DFT results

- ε-dititanium nitride: PBEsol energy of formation -1.49 eV per atom [observed: formation enthalpy -397.4 kJ/mol (handbook value quoted as experimental)]
- rock-salt lead monotelluride (0 0 1), d_slab = 16.1 Å: optB88-vdW ionization potential 4.88 eV [observed: PbTe (Fm-3m): ionisation energy 4.9 eV (photoemission threshold)]